First-principles data

orthorhombic Pt3CdO6 (Cmmm, orthorhombic) / HSE06@PBE / calculated band gap 1.13 eV
rhombohedral ordered Ga0.5Al0.5Sb (R3m, rhombohedral), at p = 3 GPa / PBE0@PBE / calculated band gap 1.74 eV
hexagonal cadmium selenide, +2.4% (0001) biaxial strain, out-of-plane dimension fixed / LDA (VWN) / calculated band gap 0.15 eV [measured: unstrained CdSe (α, P63mc): band gap = 1.74 eV (298 K)]
tetragonal Sr2TiNbO6 (P4/mmm, tetragonal) / PBE+rVV10L / calculated band gap 0.00 eV
trigonal Cd4SSe2Te (P3m1, trigonal), (0001) biaxial strain, ε = +0.5% / HSE06 hybrid DFT / calculated band gap 0.66 eV
titanium dioxide, two-dimensional structure / DFT (PBE) (remark: doubtful) / calculated band gap 3.53 eV
tetragonal YSc4N5 (I4/mmm, tetragonal) / HSE06 hybrid DFT / calculated band gap 0.93 eV
cubic ScNi2 (Fd-3m, cubic) / DFT (PBE) / calculated band gap 0.00 eV
In5As4Sb (I-4m2) / PBE+D4 / calculated band gap 0.00 eV
rhombohedral BTO, at p = 4 GPa / GLLB-SC / calculated band gap 4.41 eV [measured: BaTiO3 (P4mm) at ambient pressure: band gap = 3.4 eV]
α-tin monosulfide (Pnma, orthorhombic) / HSE06@PBE / calculated band gap 1.43 eV [measured: band gap = 1.08 eV (300 K, optical absorption)]
Hf3W3Si2C4 (P3m1), on the lattice of Hf3W3Al2C4 / DFT (PBEsol) / calculated band gap 0.00 eV
rhombohedral ordered PdGe0.25Si0.75 (R3, rhombohedral) / SCAN / calculated band gap 0.00 eV
rhombohedral yttria (R-3c, rhombohedral), (11-20) biaxial strain, ε = -2.4% / DFT-LDA / calculated band gap 4.22 eV [measured: unstrained Y2O3 (Ia-3): optical gap = 5.61 eV (polycrystal, Tauc analysis of the UV absorption edge)]
hexagonal WMoS2Te2 (P-6m2, hexagonal) / DFT (PBE) (remark: doubtful: so small a gap may close between the k-points) / calculated band gap 0.06 eV
hexagonal Fe7Sn4 (P-6m2, hexagonal) / r2SCAN meta-GGA / calculated band gap 0.00 eV